Benchmark for C16H16CuN2O10 (P-1)

Volume. In the lab it is 10.16 Å³/atom (296 K, diffraction). Calculations give 9.36 Å³/atom with r²SCAN+rVV10.